DFT results

Crystal, Space group, expt., Theory, Result
SnGe7Pb4, P3m1, -, r²SCAN, density 6.775 g/cm³; mean distance to the nearest neighbour 2.624 Å; lattice constant a 4.341 Å; lattice constant c 21.87 Å; mean distance from the Pb site to its 4 nearest neighbours 2.746 Å
cubic Ni2SbZn, #225, -, r²SCAN, density 9.281 g/cm³; mean distance to the nearest neighbour 2.606 Å; lattice constant a 6.018 Å; mean distance from the Zn site to its 8 nearest neighbours 2.606 Å
SnGe8Pb3, Pmm2, -, r²SCAN, density 6.480 g/cm³; mean distance to the nearest neighbour 2.585 Å; lattice constant a 4.214 Å; lattice constant b 4.305 Å; lattice constant c 18.66 Å; mean distance from the Pb site to its 4 nearest neighbours 2.796 Å
orthorhombic OSeY, #64, -, r²SCAN, density 5.648 g/cm³; mean distance to the nearest neighbour 2.300 Å; lattice constant a 12.77 Å; lattice constant b 5.825 Å; lattice constant c 5.814 Å; mean distance from the Se site to its first shell of neighbours 2.376 Å
triclinic AgCuSeSiTe3Zn, #1, -, HSE06, density 5.566 g/cm³; mean distance to the nearest neighbour 2.487 Å; lattice constant a 6.010 Å; lattice constant b 6.055 Å; lattice constant c 7.279 Å; mean distance from Se to its 4 nearest neighbours 2.494 Å
cubic CuMgRuSc, #216, -, r²SCAN, density 6.186 g/cm³; mean distance to the nearest neighbour 2.732 Å; lattice constant a 6.309 Å; mean distance from the Ru site to its 8 nearest neighbours 2.732 Å
CuAu-ordered CuInS2, #115, "a = 3.932, c = 5.498 Å (single crystal, single-crystal X-ray diffraction); CuInS2 (chalcopyrite, I-42d): density 4.75 g/cm³", r²SCAN, density 4.744 g/cm³; mean distance to the nearest neighbour 2.357 Å; lattice constant a 3.933 Å; lattice constant c 5.488 Å; mean distance from the S site to its 4 nearest neighbours 2.401 Å
tetragonal As2GaIn, #129, -, r²SCAN, density 6.294 g/cm³; mean distance to the nearest neighbour 2.602 Å; lattice constant a 5.451 Å; lattice constant c 5.938 Å; mean distance from As to its 5 nearest neighbours 2.717 Å